{"formula": "tetragonal Ag2AlGaS4", "sg": "I-4, #82", "xc": "r2SCAN meta-GGA", "lowest optical phonon at the zone centre (negative if imaginary) [cm⁻¹]": 36.00}
{"formula": "trigonal SeTe7W4", "sg": "P3m1, #156", "xc": "r2SCAN meta-GGA", "remark": "doubtful: it includes the strain energy of another functional's geometry", "formation energy [eV per atom]": -0.13}
{"formula": "Chevrel-phase BaMo6S8", "case": "-0.5% (0001) biaxial strain", "xc": "MACE-MPA-0 (machine-learned potential)", "energy relative to the unstrained cell [meV/atom]": 0.258, "mean in-plane stress, positive in tension [GPa]": -0.428}
{"formula": "orthorhombic HfO8Ti2V", "sg": "Pmmm, #47", "case": "uniaxially strained by +2% along [001]", "xc": "GGA-PBEsol", "net magnetic moment [μB per atom]": 0.08}
{"formula": "AlCl3", "sg": "C2/m", "case": "at 2 GPa", "xc": "r2SCAN meta-GGA", "hole mass (harmonic mean over directions) [m_e]": 1.363}
{"formula": "orthorhombic BrCl3Li4", "sg": "Cmmm, #65", "case": "uniaxially strained by -2% along [100]", "xc": "revPBE", "volume [Å³ per atom]": 18.9}
{"formula": "Fe2Co3Pt", "sg": "Cmmm", "case": "-1% uniaxial strain along [001]", "xc": "GGA-PBEsol", "net magnetic moment [μB per atom]": 1.85}
{"formula": "1T-PtSe2", "sg": "P-3m1", "observed": "volume 20.18 Å³/atom (diffraction)", "xc": "rev-vdW-DF2", "volume [Å³ per atom]": 20.6}
{"formula": "orthorhombic GeO4Ti", "sg": "Cmmm, #65", "case": "lattice fixed to that of SnGeO4", "xc": "GGA-PBEsol", "shear modulus (Hill average) [GPa]": 106.7, "Young's modulus (Hill average) [GPa]": 261.5, "Poisson's ratio (Hill average)": 0.225, "longitudinal speed of sound in a polycrystal [km/s]": 7.967, "transverse speed of sound in a polycrystal [km/s]": 4.746}
{"formula": "α′-CoFe", "case": "uniaxially strained by -3% along [110]", "xc": "MEAM (force field)", "lowest optical phonon at the zone centre (negative if imaginary) [cm⁻¹]": 274.7}
{"formula": "NaNbO2", "sg": "P63/mmc", "xc": "SCAN", "remark": "doubtful: it includes the strain energy of another functional's geometry", "energy relative to the P3m1 structure [meV/atom]": -618.3}
{"formula": "hexagonal H", "sg": "P6_3/mmc, #194", "observed": "H2 (solid, P63/mmc): optical gap 10.9 eV (electronic excitation threshold at zero pressure)", "xc": "rev-vdW-DF2", "remark": "doubtful", "calculated band gap [eV]": 8.43}
{"formula": "monoclinic GeSi3", "sg": "C2/m, #12", "case": "at a pressure of 3 GPa", "xc": "PET-OMat-S (machine-learned potential)", "volume [Å³ per atom]": 20.4}
{"formula": "rhombohedral MgO3Zn2", "sg": "R3, #146", "observed": "MgO3Zn2 (alloy, P63mc): band gap 3.99 eV (film, optical transmission)", "xc": "HSE06@PBE", "calculated smallest direct gap [eV]": 3.312}
{"formula": "trigonal HgPbS2", "sg": "P3m1, #156", "case": "lattice fixed to that of PbCdS2", "xc": "HSE06@PBE", "calculated smallest direct gap [eV]": 1.738}
{"formula": "Zr2N2S", "sg": "P63/mmc", "case": "+1.5% shear strain between [1-100] and [11-20]", "xc": "HSE06@PBE", "calculated smallest direct gap [eV]": 2.799}